First-principles data

ScYN2 [No. 123] by GGA-PBEsol -> volumetric mass density 5.236 g cm⁻³, mean nearest-neighbour distance 2.337 Å, cell length a 3.314 Å, lattice parameter c 4.674 Å, average nearest-neighbor distance at the 6-coordinate Y site 2.341 Å
Ni2AlAs [No. 31], +1.6% biaxial strain in the (001) plane, other dimensions held by GGA-PBE -> mean nearest-neighbour distance 2.390 Å, minimum first-shell distance around Al 2.416 Å, maximum first-shell bond length around aluminum 2.871 Å
TiIn [P4/mmm] by GGA-PBE -> DOS within ~0.2 eV of E_F 0.859 states/eV per atom, average Fermi velocity 3.505 10⁵ m/s, E − E(CuPt-type) -150.8 meV per atom
Hf2Cd [I4/mmm] by r2SCAN meta-GGA (remark: without LO-TO splitting) -> highest Γ-point phonon frequency 150 cm^-1
Pd5NiTe6 [P-3m1], -0.75% uniaxial strain along [0001] by GGA-PBE -> DOS within ~0.4 eV of E_F 0.581 states/eV per atom, ΔE vs. the undeformed cell 0.365 meV per atom, applied uniaxial stress (σ > 0 for tension) -0.754 GPa
Au3TaSe2Te2 [No. 35] by GGA-PBEsol -> bulk elastic modulus 33 GPa
ordered Mg0.5Cd0.5S [No. 156], -1% uniaxial strain along [1-100] by GGA-PBE -> cell length a 4.096 Å, lattice parameter c 6.689 Å, volumetric mass density 3.406 g cm⁻³, mean nearest-neighbour distance 2.490 Å, minimum first-shell distance around Cd 2.546 Å, maximum first-shell bond length around cadmium 2.567 Å
ordered InP0.75As0.25 [No. 38] by r2SCAN meta-GGA -> conduction-band effective mass 0.06 mₑ
InBSb2 [No. 115], +3% biaxial strain in the (100) plane by PBE+D4 -> DOS within ~0.2 eV of E_F 0.251 states/eV per atom, average Fermi velocity 5.606 10⁵ m/s, ΔE vs. the undeformed cell 13.70 meV per atom, direction-averaged in-plane stress σ_ip (positive for tension) 2.266 GPa
ordered In0.75Ga0.25Se0.75S0.25 [No. 156], +1.6% uniaxial strain along [11-20] by PBE+D3(BJ) -> cell length a 3.928 Å, lattice parameter c 16.27 Å, volumetric mass density 5.166 g cm⁻³, mean nearest-neighbour distance 2.584 Å, minimum first-shell distance around Ga 2.521 Å, maximum first-shell bond length around gallium 2.625 Å
Fe2Co3Cu3 [No. 99] by GGA-PBEsol -> calculated bandgap 0.00 eV
tantalum dioxyfluoride [No. 123], -3.6% uniaxial strain along [001], other dimensions held by PET-MAD-S 1.6 (machine-learned potential) -> ΔE vs. the undeformed cell 23.59 meV per atom, applied uniaxial stress (σ > 0 for tension) -14.96 GPa
ordered In0.5Al0.5Sb [No. 115], +0.5% uniaxial strain along [100] by PBE+D3(BJ) -> calculated bandgap 0.48 eV
Cd2AsI [No. 160] by optB88-vdW -> min. optical phonon freq. at Γ (imag. as negative) 33.51 cm^-1
ordered Ge0.5Si0.5O2 [No. 20] by MACE-MPA-0 (machine-learned potential) -> volume per atom 16.4 Å^3/atom
36R-zinc sulfide by Stillinger-Weber (force field) -> volume per atom 19.7 Å^3/atom [lab value: ZnS (4-layer polytype, P63mc): volume = 19.81 Å³/atom (diffraction)]
wurtzite cadmium selenide [No. 186], -0.8% biaxial strain in the (11-20) plane by HSE06@PBE -> calculated bandgap 1.44 eV [lab value: unstrained CdSe (P63mc): band gap = 1.7 eV (bulk)]
ordered Sn0.25Ge0.75Se [No. 6], +0.75% biaxial strain in the (001) plane by rev-vdW-DF2 (remark: doubtful) -> conduction-band effective mass 0.22 mₑ
In2Ga2SSe3, sheet, +0.75% biaxial strain in its plane by RPBE (remark: doubtful) -> E_vac − E_CBM 3.84 eV
K2Zn6O7 [No. 136], +0.75% biaxial strain in the (100) plane by r2SCAN meta-GGA -> volume per atom 13.2 Å^3/atom [lab value: unstrained K2Zn6O7 (P42nm): volume = 13.20 Å³/atom (diffraction)]
NaCl-type molybdenum mononitride by GGA-PBE -> volume per atom 10.2 Å^3/atom [lab value: MoN (P63mc): volume = 10.01 Å³/atom (diffraction)]
PtCu3 [No. 47] by MS2 (remark: doubtful: it includes the strain energy of another functional's geometry) -> E_f -0.07 eV atom⁻¹ [lab value: PtCu3 (Pm-3m): formation enthalpy = -43.19 kJ/mol (powder, direct synthesis calorimetry)]
ordered Sc0.4In0.2Ga0.4N [No. 166] by GGA-PBEsol -> calculated smallest direct gap 1.371 eV
Li2PbSb2O7 [No. 139] by GGA-PBE -> E_f -1.29 eV atom⁻¹
AgInAsCl [No. 156], +2% biaxial strain in the (0001) plane, other dimensions held by GGA-PBEsol -> ΔE vs. the undeformed cell 6.857 meV per atom, direction-averaged in-plane stress σ_ip (positive for tension) 1.917 GPa
Cd2MnZnTe4 [No. 8], +1% uniaxial strain along [100] by GGA-PBE -> calculated bandgap 0.62 eV
hcp cobalt, +1.2% biaxial strain in the (0001) plane by GGA-PBEsol -> DOS within ~0.2 eV of E_F 0.854 states/eV per atom, spin polarisation in the vicinity of the Fermi level -62.07 %, maximum local spin moment 1.597 μB, ΔE vs. the undeformed cell 4.308 meV per atom, direction-averaged in-plane stress σ_ip (positive for tension) 5.803 GPa [lab value: unstrained Co (P63/mmc): ordered moment = 1.71 μB (powder, for Co)]
Li2Al [No. 63] by PET-OMat-S (machine-learned potential) -> Hill shear modulus 25.97 GPa, Hill-averaged Young's modulus 60.90 GPa, Voigt-Reuss-Hill Poisson ratio ν_VRH 0.172, speed of sound (longitudinal, polycrystalline) 6.879 km s⁻¹, speed of sound (shear waves, polycrystal) 4.328 km s⁻¹, θ_D from elastic constants 559.3 K
BiSbSe3 [P21/m] by DFT-LDA (remark: doubtful: it includes the strain energy of another functional's geometry) -> relative energy taking the R3m atomic ordering with 33% unlike-species pairs as zero -3.293 meV per atom
Ga2B3P5 [No. 44], +1.2% uniaxial strain along [001] by r2SCAN meta-GGA -> conduction-band effective mass 0.33 mₑ
Ru2CoNi [No. 10] by SevenNet-l3i5 (machine-learned potential) -> min. optical phonon freq. at Γ (imag. as negative) 61.10 cm^-1
WNbS3Te [No. 187], -2.4% uniaxial strain along [11-20], other dimensions held by PBE+D3(BJ) -> calculated bandgap 0.00 eV